Simulation summary

TaMo<sub>2</sub>N<sub>3</sub> (space group #187), ε_[0001] = -2%, uniaxial; DFT-PBEsol; average Poisson strain: 0.540 %
Heusler Ni<sub>2</sub>CuSn; DFT-PBEsol; V/N: 12.8 Å^3/atom [expt.: volume = 13.05 Å³/atom (diffraction)]